Computed values

With DFT (PBE), we obtain for Co3Fe in Pm-3m an electronic DOS in a window of about ±0.2 eV centered on the Fermi energy of 1.014 states/eV per atom, a mean Fermi speed of 3.148 10⁵ m/s, a spin polarization near the Fermi level of -67.01 %, an isotropic shear modulus μ (Hill approximation) of 87.36 GPa, a Young's modulus (Voigt–Reuss–Hill average) of 229.4 GPa and an elastic stiffness coefficient c11 of 267.4 GPa.
With DFT (LDA), we obtain for Fe2CoPt in Cmcm, no. 63 (remark: doubtful: it includes the strain energy of another functional's geometry) a formation energy of -0.01 eV/atom.
With DFT (PBE), we obtain for SrCdPCl in Pmm2, no. 25 a K0 of 33 GPa.
Calculations on Al2AsBi in R3m, no. 160 with PET-OMat-S (machine-learned potential) yield a volume per atom of 28.3 Å3/atom.
Calculations on Pt6GaSb in P4/mmm with PET-OMAD-S (machine-learned potential) yield a formation energy of -0.33 eV/atom.
Calculations on Mg3ZnS2Se2 in I4/mmm, no. 139 (uniaxial [100] strain of +0.75%) with DFT (r2SCAN) yield a harmonic average of the effective mass of holes over crystal directions of 0.434 m₀.
With PBE+D3(BJ), we obtain for ReSSe in R3m, no. 160 a volume per atom of 17.9 Å3/atom.
With DFT (PBE), we obtain for HfGe in F-43m, no. 216 (remark: without LO-TO splitting) a maximum zone-center phonon frequency (no LO-TO splitting) of 197 cm⁻¹.
Calculations on CuAsF4 in Cmmm, no. 65 with DFT (PBEsol) yield a volume per atom of 13.3 Å3/atom.
Calculations on HgZn4Te5 in I-4 with LAK yield a calculated minimum direct band gap of 1.445 eV.
With vdW-DF-cx, we obtain for BN (boron nitride) in Fmm2, no. 42 (uniaxial [010] strain of +2%) a calculated minimum direct band gap of 4.380 eV. Experimentally, BN (hexagonal (layered), P63/mmc) has a smallest direct gap of 6.42 eV (film, 300 K, photocurrent excitation spectroscopy).
Calculations on RbTlBi2O4 in C2 (+1% uniaxial strain along [100]) with DFT (PBE) (remark: doubtful) yield a harmonic average of the effective mass of holes over crystal directions of 1.932 m₀.
Calculations on Nb2Mo2S3Se5 in P3m1, no. 156 with PBE+D3(BJ) yield a density of 6.188 g/cm³, an average nearest-neighbor distance of 2.496 Å, an a of 3.300 Å, a length of lattice vector c of 24.73 Å and an average distance from the Nb site to its 6 nearest neighbors of 2.543 Å.
Calculations on Cd2GeSiN4 in Pc with DFT (PBE) yield an effective mass of electrons of 0.20 m₀.
Calculations on ScInAlN3 in P3m1, no. 156 (sheared by +5.4% between the [1-100] and [0001] axes) with DFT (PBE) yield a harmonic average of the effective mass of holes over crystal directions of 0.578 m₀, an E(ε) − E(0) of 11.04 meV per atom and a τ_shear of 5.965 GPa.
With DFT (r2SCAN), we obtain for Ru2Rh3Co3 in P3m1, no. 156 (biaxially strained by +3% in the (0001) plane) an electronic DOS in a window of about ±0.2 eV centered on the Fermi energy of 1.013 states/eV per atom, a spin polarization near the Fermi level of -29.00 % and a largest atomic spin magnetic moment of 2.148 μ_B.